Calculated properties

Task: estimate the PBEsol result for SnGe4Si7 [Cm].
Answer: mean atomic volume 22 Å³/atom

Task: estimate the PBE result for Al4C2Ge [R3m].
Answer: mean atomic volume 15 Å³/atom

Task: estimate the PBE result for Ni$_4$GeSi$_3$ [#146] (-2.4% (0001) biaxial strain).
Answer: mean atomic volume 12 Å³/atom

Q: What does r²SCAN+rVV10 give for BN (boron nitride) [#42] (-2% [010] uniaxial strain)?
A: The mean atomic volume is 9 Å³/atom.
In experiments on unstrained BN (F-43m), the volume is 5.91 Å³/atom (diffraction).

Q: What does PBE give for LuIn$_2$GaO$_6$ [#146]?
A: The mean atomic volume is 13 Å³/atom.

Q: What does PET-OMAD-S+D3(BJ) (machine-learned potential) give for Bi2Sb2Se3Te3 [Cm]?
A: The mean atomic volume is 28 Å³/atom.

Q: What does PBEsol give for CoPt$_3$Si$_4$ [#6] (+1% (001) biaxial strain)?
A: The mean atomic volume is 14 Å³/atom.

Task: estimate the PBEsol result for HfTi$_2$NiSi$_4$ [#6] (-1% (010) biaxial strain).
Answer: mean atomic volume 14 Å³/atom

Task: estimate the PBEsol result for Li$_3$SbO$_4$ (lithium orthoantimonate) [#139] (+0.8% (001) biaxial strain).
Answer: mean atomic volume 9 Å³/atom
As measured, unstrained Li3SbO4 (P2/c) has a volume of 9.49 Å³/atom (293 K, diffraction).

Q: What does PBEsol give for MoAl3 [I4/mmm]?
A: The mean atomic volume is 15 Å³/atom.
Experimentally, MoAl3 (Cm) has a volume of 15.11 Å³/atom (diffraction).

Q: What does PBE give for MgCuO2 [R-3m, No. 166]?
A: The mean atomic volume is 10 Å³/atom.

Task: estimate the rigid-ion Morse (force field) result for Sr$_3$ZrTi$_2$O$_9$ [#123] (+0.8% (001) biaxial strain).
Answer: mean atomic volume 13 Å³/atom

Q: What does PBEsol give for Li$_2$PbSi [#194] (P = 0.5 GPa)?
A: The mean atomic volume is 21 Å³/atom.

Q: What does PBE give for LiIrAl$_2$ [#225]?
A: The mean atomic volume is 14 Å³/atom.
Measurements on it find a volume of 13.54 Å³/atom (diffraction).

Q: What does PET-OMat-S (machine-learned potential) give for ZnS (zinc sulfide) [#136]?
A: The mean atomic volume is 21 Å³/atom.
Experiment gives ZnS (10-layer polytype, P63mc) a volume of 19.76 Å³/atom (diffraction).

Task: estimate the r2SCAN result for Li$_2$BiGaO$_4$ [#164].
Answer: mean atomic volume 14 Å³/atom

Q: What does LDA give for Al$_4$P$_2$AsSb [#25] (-3% (010) biaxial strain)?
A: The mean atomic volume is 22 Å³/atom.

Q: What does PBEsol give for rock-salt lead telluride [#225]?
A: The mean atomic volume is 33 Å³/atom.
As measured, it has a volume of 33.61 Å³/atom (298 K, diffraction).

Task: estimate the r2SCAN result for TiRu$_3$Al$_6$ [#38] (P = 5 GPa).
Answer: mean atomic volume 14 Å³/atom

Q: What does GFN1-xTB (tight binding) give for Ge3Si5 [Pmm2] (+1% biaxial strain in the (001) plane)?
A: The mean atomic volume is 23 Å³/atom.

Task: estimate the PBE result for BaSrTi$_2$O$_6$ (BST50) [#38].
Answer: mean atomic volume 13 Å³/atom

Task: estimate the LAK result for In$_2$AlNSb$_2$ [#119].
Answer: mean atomic volume 27 Å³/atom

Q: What does PBEsol give for HgCd$_2$S$_2$Se [#156] (-0.8% (0001) biaxial strain)?
A: The mean atomic volume is 26 Å³/atom.

Task: estimate the non-SCC DFTB (tight binding) result for alpha-quartz silica [#152].
Answer: mean atomic volume 12 Å³/atom
Experimentally, it has a volume of 12.56 Å³/atom (298 K, diffraction).